Calculated properties

Within r2SCAN, Co9S8 (space group Fm-3m) (remark: the magnetic order is undecided) is found to have a maximum atomic magnetic moment μ_max of 0.29 μB, a magnetization of 0.00 T, an abs(P(EF)) of 0.00 % and an energetic preference for ferromagnetism over the lowest-lying alternative ordering of -0.4 meV per magnetic atom. Within r2SCAN, Nb2Ni3Ge (space group P63/mmc) is found to have a maximum atomic magnetic moment μ_max of 0.59 μB, a magnetization of 0.45 T, an abs(P(EF)) of 9 % and an energetic preference for ferromagnetism over the lowest-lying alternative ordering of 32 meV per magnetic atom. Ti2VO5 (space group Cmcm) was studied in r²SCAN+U (remark: the magnetic order is undecided), where its maximum atomic magnetic moment μ_max equals 1.78 μB and its energetic preference for ferromagnetism over the lowest-lying alternative ordering equals 4 meV per magnetic atom. Within r2SCAN, Fe2NiSi (space group F-43m) is found to have a maximum atomic magnetic moment μ_max of 2.90 μB, a magnetization of 1.42 T, an abs(P(EF)) of 20 % and an energetic preference for ferromagnetism over the lowest-lying alternative ordering of 76 meV per magnetic atom. As measured, it has a saturation moment per atom of 1.025 μB (inverse Heusler, Hg2CuTi type, SQUID magnetometry). GdCoRuGe2 (space group I-4m2) was studied in r2SCAN (remark: the magnetic order is undecided), where its maximum atomic magnetic moment μ_max equals 7.12 μB, its magnetization equals 1.00 T, its abs(P(EF)) equals 3 % and its energetic preference for ferromagnetism over the lowest-lying alternative ordering equals 1 meV per magnetic atom. MgZr3Fe8 (space group R3m) was studied in r2SCAN, where its maximum atomic magnetic moment μ_max equals 2.50 μB, its magnetization equals 0.96 T, its abs(P(EF)) equals 8 % and its energetic preference for ferromagnetism over the lowest-lying alternative ordering equals 31 meV per magnetic atom. Fe2Co3Ga (space group P-3m1) was studied in r2SCAN, where its maximum atomic magnetic moment μ_max equals 3.04 μB, its magnetization equals 1.70 T, its abs(P(EF)) equals 68 % and its energetic preference for ferromagnetism over the lowest-lying alternative ordering equals 107.9 meV per magnetic atom. Ti4TaRe (space group C2/m) was studied in r2SCAN (remark: the magnetic order is undecided), where its maximum atomic magnetic moment μ_max equals 0.19 μB, its magnetization equals 0.00 T, its abs(P(EF)) equals 0.00 % and its energetic preference for ferromagnetism over the lowest-lying alternative ordering equals -1 meV per magnetic atom. SrV4O9 (space group P4/n) was studied in r2SCAN, where its maximum atomic magnetic moment μ_max equals 0.68 μB, its magnetization equals 0.00 T and its energetic preference for ferromagnetism over the lowest-lying alternative ordering equals -5 meV per magnetic atom. Within HSE06, wolframite-type MnWO4 is found to have a maximum atomic magnetic moment μ_max of 4.20 μB, a magnetization of 0.00 T and an energetic preference for ferromagnetism over the lowest-lying alternative ordering of -9 meV per magnetic atom. Experimentally, it has an ordered moment of 4.42 μB (for Mn). Fe5Ge2 (space group C2/m) was studied in r2SCAN, where its maximum atomic magnetic moment μ_max equals 2.74 μB, its magnetization equals 1.75 T, its abs(P(EF)) equals 39 % and its energetic preference for ferromagnetism over the lowest-lying alternative ordering equals 73.1 meV per magnetic atom. Within r2SCAN, YCo2H6 (space group P6/mmm) is found to have a maximum atomic magnetic moment μ_max of 1.29 μB, a magnetization of 0.00 T, an abs(P(EF)) of 0.00 % and an energetic preference for ferromagnetism over the lowest-lying alternative ordering of -18 meV per magnetic atom.